Simulation summary

Compound  Space group  System  Functional  Result  expt.
lanthanum aluminum telluride (LaAlTe2)  #6  under uniaxial strain of -3.6% in the [001] direction, other dimensions fixed  GW (G0W0@r2SCAN)  calculated direct gap E_g,dir 0.742 eV  -
cubic antiperovskite Na3TeH  -  -  HSE12  calculated direct gap E_g,dir 4.036 eV  -
Zn3PI3  #6  under uniaxial strain of -1.2% in the [100] direction  HSE03  calculated direct gap E_g,dir 2.847 eV  -
Nb4Ir4Ga2BiSb  #82  -  HSE  calculated direct gap E_g,dir 1.038 eV  -
zinc silicate-II  -  -  DD-r2SCANH  calculated direct gap E_g,dir 6.491 eV  Zn2SiO4 (willemite, R-3): band gap = 5.4 eV
lithium tin gallium fluoride (LiSnGaF6)  #149  -  HSE  calculated direct gap E_g,dir 5.418 eV; m_h* (harmonic average over directions) 1.040 m_e  -
In2Ga2AsP2Sb  #3  -  HSEsol  calculated direct gap E_g,dir 0.514 eV  -
BaCu2Se2  P-3m1  -  HISS+SOC  calculated direct gap E_g,dir 2.052 eV  BaCu2Se2 (Pnma): band gap = 1.63 eV (diffuse reflectance)
MgCdSSe  P3m1  +2% biaxial strain in the (0001) plane  HSE  calculated direct gap E_g,dir 2.303 eV  -
magnesium germanium nitride  #8  -  r²SCAN  calculated direct gap E_g,dir 1.955 eV  MgGeN2 (Pna21): band gap = 4.28 eV (film, optical transmittance)
Cs4H4TeS3  #8  at the lattice parameters of Rb4H4TeS3  MS1  calculated direct gap E_g,dir 1.693 eV  -
strontium disulfide  #140  -  HSE  calculated direct gap E_g,dir 2.971 eV  -